First-principles data

In the lab, NiS (R3m) shows a = 9.62, c = 3.16 Å (millerite) and a density of 5.5 g/cm³ (millerite, given as specific gravity). Calculations on rhombohedral NiS with DFT (PBEsol) yield a lattice constant a of 9.414 Å, a lattice constant c of 3.093 Å, a density of 5.713 g/cm³, a mean distance to the nearest neighbour of 2.212 Å, a shortest distance from Ni to its first shell of neighbours of 2.212 Å and a longest distance from Ni to its first shell of neighbours of 2.489 Å. With DFT (PBEsol), we obtain for CdZnSn2O6 (R3) (+0.75% uniaxial strain along [0001]) a lattice constant a of 5.390 Å, a lattice constant c of 14.48 Å, a density of 6.989 g/cm³, a mean distance to the nearest neighbour of 2.062 Å, a shortest distance from Zn to its first shell of neighbours of 2.052 Å and a longest distance from Zn to its first shell of neighbours of 2.295 Å. Calculations on PdAu (R-3m) (under biaxial strain of -0.5% in the (10-10) plane) with DFT (PBEsol) yield a lattice constant a of 2.827 Å, a lattice constant c of 13.66 Å, a density of 16.08 g/cm³, a mean distance to the nearest neighbour of 2.797 Å, a shortest distance from Au to its first shell of neighbours of 2.797 Å and a longest distance from Au to its first shell of neighbours of 2.827 Å. With DFT (PBEsol), we obtain for Ga2Al2SbAs3 (Fmm2) a lattice constant a of 8.193 Å, a lattice constant b of 8.193 Å, a lattice constant c of 11.56 Å, a density of 4.623 g/cm³, a mean distance to the nearest neighbour of 2.480 Å and a shortest distance from Al to its first shell of neighbours of 2.456 Å. With DFT (PBEsol), we obtain for NiCu3 (R-3m) (+1% biaxial strain in the (0001) plane) a lattice constant a of 2.520 Å, a lattice constant c of 24.40 Å, a density of 9.255 g/cm³, a mean distance to the nearest neighbour of 2.489 Å, a shortest distance from Ni to its first shell of neighbours of 2.478 Å and a longest distance from Ni to its first shell of neighbours of 2.520 Å. Measurements on ZnSiO3 (ilmenite, R-3) find a density of 5.253 g/cm³ (X-ray density, powder X-ray diffraction). With DFT (PBEsol), we obtain for ZnSiO3 (Imm2) (started as Imm2) a lattice constant a of 2.759 Å, a lattice constant b of 10.86 Å, a lattice constant c of 5.881 Å, a density of 5.335 g/cm³, a mean distance to the nearest neighbour of 1.836 Å and a shortest distance from Zn to another atom of 1.982 Å. As measured, Na2PtO3 (Fddd) has a = 6.282, b = 9.062, c = 18.838 Å (diffraction, on the paper's own axes). Calculations on Na2PtO3 (Fddd) (under biaxial strain of -1% in the (001) plane) with DFT (PBE) yield a lattice constant a of 6.401 Å, a lattice constant b of 8.980 Å, a lattice constant c of 19.14 Å, a density of 6.979 g/cm³, a mean distance to the nearest neighbour of 2.149 Å and a shortest distance from O to its first shell of neighbours of 2.069 Å. With DFT (PBE), we obtain for a sheet of W2Mo2S7Se a lattice constant a of 3.201 Å, a lattice constant b of 11.09 Å, a mean distance to the nearest neighbour of 2.424 Å, a height between the outermost atoms of 3.342 Å, a shortest distance from Mo to its first shell of neighbours of 2.411 Å and a longest distance from Mo to its first shell of neighbours of 2.536 Å. With DFT (PBE), we obtain for Li2SrHfGe2 (P-62m) (-2.4% uniaxial strain along [11-20]) a lattice constant a of 6.904 Å, a lattice constant c of 8.939 Å, a density of 5.821 g/cm³, a mean distance to the nearest neighbour of 2.748 Å, a shortest distance from Li to its first shell of neighbours of 2.628 Å and a longest distance from Li to its first shell of neighbours of 2.850 Å. With DFT (PBEsol), we obtain for La4HfZr2O12 (R-3) a lattice constant a of 5.792 Å, a lattice constant c of 26.35 Å, a density of 7.213 g/cm³, a mean distance to the nearest neighbour of 2.131 Å, a shortest distance from O to its first shell of neighbours of 2.044 Å and a longest distance from O to its first shell of neighbours of 2.423 Å. With DFT (PBE), we obtain for Ca2BiVO6 (I4/m) a lattice constant a of 5.686 Å, a lattice constant c of 8.283 Å, a density of 5.408 g/cm³ and a mean distance to the nearest neighbour of 2.050 Å. Calculations on ScIrSi3 (I4mm) (uniaxial strain ε = +3% along [110]) with DFT (PBEsol) yield a lattice constant a of 4.094 Å, a lattice constant c of 9.702 Å, a density of 6.569 g/cm³, a mean distance to the nearest neighbour of 2.432 Å, a shortest distance from Si to its first shell of neighbours of 2.279 Å and a longest distance from Si to its first shell of neighbours of 2.507 Å. Calculations on Nb2MnB2 (P4/mbm) (no spin) with DFT (PBEsol) yield a lattice constant a of 5.802 Å, a lattice constant c of 3.271 Å, a density of 7.913 g/cm³ and a mean distance to the nearest neighbour of 2.153 Å. With DFT (PBEsol), we obtain for ordered VSe0.5S0.5 (C2/m) (uniaxial strain ε = -1.5% along [010]) a lattice constant a of 13.54 Å, a lattice constant b of 3.163 Å, a lattice constant c of 5.715 Å, a density of 6.352 g/cm³, a mean distance to the nearest neighbour of 2.357 Å and a shortest distance from V to its first shell of neighbours of 2.283 Å. Calculations on ordered HgSe0.4Te0.6 (C2) (under biaxial strain of -1.5% in the (001) plane) with DFT (PBE) yield a lattice constant a of 14.31 Å, a lattice constant b of 6.415 Å, a lattice constant c of 10.21 Å, a density of 7.552 g/cm³, a mean distance to the nearest neighbour of 2.759 Å and a shortest distance from Hg to its first shell of neighbours of 2.711 Å. Calculations on Ni6BSn2 (P-62m) with DFT (PBE) yield a lattice constant a of 6.542 Å, a lattice constant c of 3.084 Å, a density of 8.723 g/cm³ and a mean distance to the nearest neighbour of 2.282 Å. With DFT (PBE), we obtain for LiZnC12 (P6/mmm) (under biaxial strain of -1.6% in the (11-20) plane) a lattice constant a of 4.248 Å, a lattice constant c of 11.60 Å, a density of 1.964 g/cm³, a mean distance to the nearest neighbour of 1.682 Å, a shortest distance from C to its first shell of neighbours of 1.419 Å and a longest distance from C to its first shell of neighbours of 1.429 Å. Measurements on Rh2O3 (R-3c) at ambient pressure find a = 5.13, c = 13.85 Å (powder). Measurements on Rh2O3 (rhombohedral, R-3c) at ambient pressure find a density of 8.2 g/cm³. With r2SCAN meta-GGA, we obtain for Rh2O3 (R-3c) (under 1.5 GPa) a lattice constant a of 5.138 Å, a lattice constant c of 13.85 Å, a density of 7.986 g/cm³, a mean distance to the nearest neighbour of 2.032 Å and a mean distance from the O site to its 4 nearest neighbours of 2.049 Å. With DFT (PBEsol), we obtain for Fe2CoPd (Pmmm) (under biaxial strain of -1.5% in the (010) plane) a lattice constant a of 2.673 Å, a lattice constant b of 5.793 Å, a lattice constant c of 9.355 Å, a density of 9.529 g/cm³, a mean distance to the nearest neighbour of 2.441 Å and a shortest distance from Co to its first shell of neighbours of 2.441 Å. Measurements on Mg3Au (P63/mmc) find a = 4.63, c = 8.44 Å (DO_18). With DFT (PBE), we obtain for Mg3Au (P6_3/mmc) a lattice constant a of 4.706 Å, a lattice constant c of 8.529 Å, a density of 5.478 g/cm³, a mean distance to the nearest neighbour of 2.752 Å, a shortest distance from Mg to its first shell of neighbours of 2.717 Å and a longest distance from Mg to its first shell of neighbours of 3.093 Å. With DFT (PBEsol), we obtain for Ga3PAsSb (Imm2) a lattice constant a of 4.060 Å, a lattice constant b of 4.061 Å, a lattice constant c of 17.18 Å, a density of 5.124 g/cm³ and a mean distance to the nearest neighbour of 2.455 Å. As measured, Os (P63/mmc) at ambient pressure has a = 2.734, c = 4.32 Å (299 K) and a density of 22.61 g/cm³ (wrought metal). Calculations on Os (P6_3/mmc) (under 6 GPa) with DFT (PBE) yield a lattice constant a of 2.740 Å, a lattice constant c of 4.328 Å, a density of 22.45 g/cm³, a mean distance to the nearest neighbour of 2.681 Å, a shortest distance from Os to its first shell of neighbours of 2.681 Å and a longest distance from Os to its first shell of neighbours of 2.740 Å. With DFT-LDA, we obtain for Li5AgCl6 (C2/m) a lattice constant a of 18.63 Å, a lattice constant b of 3.563 Å, a lattice constant c of 6.204 Å, a density of 3.037 g/cm³, a mean distance to the nearest neighbour of 2.499 Å and a β of the conventional cell of 109.3 °. Calculations on KNaMnF6 (P321) with PBE+U yield a lattice constant a of 9.461 Å and a lattice constant c of 5.761 Å.